Crystal & Space group & Method & Remark & Theoretical bandgap energy [eV] & experiment \\
\hline
Pt$_9$ZnAl$_{17}$ & No. 119 & r2SCAN meta-GGA & - & 0.0 & - \\
Zn$_{19}$Ge(CN$_2$)$_{20}$ & No. 1 & HSE06 hybrid DFT & - & 4.3 & - \\
Ca$_2$MgScAlSiS$_8$ & No. 11 & HSE06 hybrid DFT & - & 3.6 & - \\
TmRh2Si & Cmcm & r2SCAN meta-GGA & 4f levels left out & 0.0 & - \\
Zn$_2$Mn$_2$GaRhO$_8$ & No. 96 & r2SCAN meta-GGA & - & 0.7 & - \\
Ca15Ga(BO3)(SeO3)15 & P1 & r2SCANh & - & 4.8 & - \\
CdIn$_2$SiP$_4$ & No. 82 & HSE06 hybrid DFT & - & 1.7 & - \\
Tl$_2$Rh$_5$O$_{10}$ & No. 11 & r2SCAN meta-GGA & - & 0.0 & - \\
LiVO$_2$(OH)$_2$ & No. 4 & GW (G₀W₀@r2SCAN) & - & 6.8 & - \\
BeAl$_2$C$_2$ & No. 194 & HSE06 with spin-orbit coupling & - & 0.7 & - \\
Na$_4$CuCl$_5$ & No. 156 & HSE06 hybrid DFT & - & 3.5 & - \\
LaCo$_2$Al$_9$ & No. 191 & r2SCAN meta-GGA & - & 0.0 & - \\
CoGa5(BO3)6 & P-3 & HSE06 hybrid DFT & - & 4.5 & - \\
SrMgSbI & No. 156 & HSE06 hybrid DFT & - & 2.3 & - \\
Al$_3$O$_3$(BO$_3$) & No. 6 & HSE06 hybrid DFT & - & 6.2 & - \\
Fe$_{13}$Cu$_2$Si$_4$ & No. 63 & r2SCAN meta-GGA & - & 0.0 & - \\
TiVC$_2$ & No. 129 & r2SCAN meta-GGA & - & 0.0 & - \\
TlCl & Pm-3m & HSE06 hybrid DFT & - & 2.7 & band gap 3.22 eV (indirect) \\
RhCuBe$_2$ & No. 123 & r2SCAN meta-GGA & - & 0.0 & - \\
KBa$_2$PCl$_2$ & No. 194 & HSE06 hybrid DFT & - & 2.1 & - \\
zeta-V2O5 & C2/m & HSE06 hybrid DFT & - & 2.8 & V2O5 (phase not stated): optical gap 2.2 eV (undoped) \\
Sr$_{15}$LaAcHf$_{15}$O$_{48}$ & No. 1 & r2SCAN0 & - & 6.7 & - \\
LiSc$_7$Ta$_4$WC$_9$F$_6$ & No. 8 & r2SCAN meta-GGA & - & 0.0 & - \\
LaMg$_3$Sb$_3$ & No. 148 & HSE06 hybrid DFT & - & 1.1 & - \\
Y$_2$Te$_2$Se & No. 166 & HSE06 hybrid DFT & - & 1.6 & - \\
ScZrRh$_2$SbTe & No. 115 & HSE06 hybrid DFT & - & 1.3 & - \\
BiGeSe$_2$I & No. 12 & HSE06 hybrid DFT & - & 1.4 & - \\
CuIn$_5$S$_8$ & No. 216 & HSE06 hybrid DFT & - & 1.1 & CuIn5S8 (alloy, Fd-3m): band gap 1.35 eV (0 K, intrinsic resistivity and Hall effect) \\
CaLaScHfO6 & P21 & HSE06 hybrid DFT & - & 6.1 & - \\
K$_2$Ba$_5$Mg$_4$Mn$_8$As$_{12}$ & No. 139 & r2SCAN+rVV10 & - & 0.6 & - \\
K$_6$Li$_4$Ba$_5$Mg$_5$H$_{30}$ & No. 1 & DD-RSH-CAM with spin-orbit coupling & - & 4.6 & - \\
Pb$_4$LuNb$_3$O$_{13}$ & No. 1 & r2SCAN meta-GGA & - & 2.1 & - \\